Calculated properties

Within HSE06, AgHgAsS3 [Cc] is found to have a calculated band gap of 2.0 eV. Experiment gives AgHgAsS3 (Cc) a band gap of 1.9 eV (powder).